According to PBEsol, Ti3HfO8 in C2/m (+3% uniaxial strain along [010], other dimensions held) has a calculated smallest direct gap of 1.833 eV.
At the r²SCAN level, HfZrSn2O6 in Pmm2 (on the lattice of Ge2ZrHfO6) shows a mean distance to the nearest neighbour of 2.078 Å and a mean distance from the Sn site to its 4 nearest neighbours of 2.418 Å.
At the MACE-MPA-0 (machine-learned potential) level, CuNi2Ru2 in C2/m (-2.4% biaxial strain in the (100) plane) shows an energy relative to the unstrained cell of 15.49 meV/atom and a mean in-plane stress, positive in tension of -8.444 GPa.
In the lab, ZrN (Fm-3m) shows a volume of 11.99 Å³/atom (diffraction). At the SCAN level, ZrN in P63/mmc shows a volume of 12.0 Å³ per atom.
Experiment gives InGaO3 (β-Ga2O3 type, C2/m) a band gap of 3.3 eV (approximate). According to PBEsol, InGaO3 in R32 has a calculated smallest direct gap of 1.807 eV.
According to PBEsol, Sc3Ga2N5 in C2/m (-1.5% biaxial strain in the (100) plane) has a hole mass (harmonic mean over directions) of 0.443 m_e, an energy relative to the unstrained cell of 6.811 meV/atom and a mean in-plane stress, positive in tension of -6.873 GPa.
According to PBEsol, K4AgAuBi2 in C2/m (-0.5% biaxial strain in the (100) plane) has a volume of 34.2 Å³ per atom.
At the PBEsol level, Cd5SSe4 in R3m (+1% biaxial strain in the (001) plane) shows a mean electron effective mass of 0.06 electron masses.
According to GW (G0W0 from PBE), ZnMgPI in P3m1 has a calculated band gap of 1.95 eV.
According to PBE, a sheet of Bi2Te2Se (+3% biaxial strain in its plane) (remark: doubtful) has an electron affinity of 5.26 eV.
According to PBE, Cs2SiCl3I3 in R3m (remark: without LO-TO splitting) has a highest zone-center phonon frequency of 372 cm⁻¹.
At the PET-OMAD-S (machine-learned potential) level, ZnSiN2 in P3m1 shows a shear modulus (Hill average) of 93.74 GPa, a Young's modulus (Hill average) of 240.1 GPa, an elastic constant C11 of 320.3 GPa, an elastic constant C12 of 123.5 GPa, an elastic constant C13 of 92.17 GPa and an elastic constant C33 of 386.9 GPa.